First-principles data

Task: estimate the DFT-HSE06 result for tetragonal In3Cu12Fe (P4/mmm) (+4.5% uniaxial strain parallel to [100]).
Answer: magnetic moment per atom 0.19 Bohr magnetons per atom

Q: What does DFT-PBEsol give for cubic Al2Er (Fd-3m) ((001)-plane biaxial strain: +0.8%)?
A: The V/N is 19.9 Å3/atom.

Task: estimate the PBEsol0 result for monoclinic Zn4SbP3Br4 (Cm) (lattice fixed to that of Zn4SbP3I4).
Answer: theoretical minimum direct energy gap 1.300 eV

Q: What does r2SCAN+rVV10 give for tetragonal Ni5Ag2 (I4/mmm)?
A: The V/N is 12.3 Å3/atom.

Q: What does SCAN+rVV10 give for Sc4PtNi2Ga (R-3m)?
A: The mean density of states in a window of roughly ±0.2 eV centred on E_F is 0.590 states/eV per atom.

Task: estimate the DFT-HSE06 result for rhombohedral In4Cu2Co (R-3m).
Answer: magnetic moment per atom 0.23 Bohr magnetons per atom

Task: estimate the rev-vdW-DF2 result for trigonal SnSb4Se7 (P-3m1) (remark: without LO-TO splitting).
Answer: top zone-centre optical mode 199 cm⁻¹

Q: What does DFT-PBEsol give for IrCu7 (P4/mmm)?
A: The frequency of the lowest Γ-point optical mode (negative values denote imaginary frequencies) is 110.9 cm⁻¹.

Q: What does DFT-r2SCAN give for tetragonal NbO (P4/nmm)?
A: The E_form is -1.94 eV atom⁻¹.
In the lab, NbO (Pm-3m) shows a formation enthalpy of -405.8 kJ/mol (298 K).

Task: estimate the PET-MAD-S 1.6 (machine-learned potential) result for rhombohedral ordered Mg0.4Zn0.6S0.4Te0.6 (R3m).
Answer: K_0 49 GPa

Q: What does BEEF-vdW give for SnGeSi4N8 (I-4) (remark: without LO-TO splitting)?
A: The top zone-centre optical mode is 934 cm⁻¹.

Task: estimate the DD-r2SCANH result for C2H6Br5SeTa (Cmc21) (+1.6% biaxial strain in the (100) plane, other dimensions held).
Answer: theoretical minimum direct energy gap 4.136 eV

Q: What does DFT-HSE06 give for cubic ScAs (Pm-3m) (lattice fixed to that of ScSb)?
A: The theoretical E_g is 0.00 eV.
Measurements on unstrained ScAs (Fm-3m) find a band gap of 0 eV (metallic, no gap).

Q: What does vdW-DF3-opt1 give for hexagonal CrP2 (P-6m2)?
A: The frequency of the lowest Γ-point optical mode (negative values denote imaginary frequencies) is 297.6 cm⁻¹.

Task: estimate the MS-B86bl result for hexagonal Pt7Ti (P-6m2).
Answer: V/N 15.0 Å3/atom

Task: estimate the AM05 result for In2AlP3 (Imm2) (on the lattice of In2AlAs3).
Answer: theoretical minimum direct energy gap 0.744 eV

Task: estimate the DFT-PBEsol result for Ba2In2P2O (I4/mmm).
Answer: V/N 24.3 Å3/atom

Task: estimate the MS1 result for Ta2Co2AlAs (Ama2) (remark: doubtful: it includes the strain energy of another functional's geometry).
Answer: energy relative to the ordered I-42d structure 7.985 meV/atom

Task: estimate the N12 result for orthorhombic Zn2LaSrSi2 (Pmma) (remark: doubtful: it includes the strain energy of another functional's geometry).
Answer: energy relative to the ordered P-3m1 structure 22.14 meV/atom

Q: What does PET-OMAD-S+D3(BJ) (machine-learned potential) give for orthorhombic Al2In3B3P8 (P222) ((010) in-plane biaxial strain of +2%, no out-of-plane cell relaxation)?
A: The E(ε) − E(0) is 9.792 meV/atom and the mean biaxial stress (tension positive) is 4.184 GPa.

Q: What does DFT-PBEsol give for SrPdSb (P63/mmc)?
A: The lattice constant a is 4.509 Å, the lattice parameter c is 8.999 Å, the volumetric mass density is 6.619 g/cc and the mean distance to the closest neighbouring atom is 2.882 Å.

Q: What does DFT-r2SCAN give for rhombohedral ZnNi3O7 (R-3) (remark: doubtful)?
A: The hole effective mass m_h* harmonically averaged over directions is 5.508 m_0.

Q: What does r2SCAN+rVV10 give for trigonal Ti2MoS4Se2 (P-3m1)?
A: The volumetric mass density is 4.494 g/cc, the mean distance to the closest neighbouring atom is 2.444 Å, the lattice constant a is 3.392 Å, the lattice parameter c is 17.73 Å and the mean distance d_avg of the 6 nearest atoms from the Ti site is 2.468 Å.

Q: What does BEEF-vdW give for rhombohedral Ti2W3Si2C7 (R3m) (pressurized to 6 GPa) (remark: doubtful: the average over energy may be far from the value at the Fermi level itself, and can even change the other way)?
A: The mean density of states in a window of roughly ±0.4 eV centred on E_F is 0.399 states/eV per atom.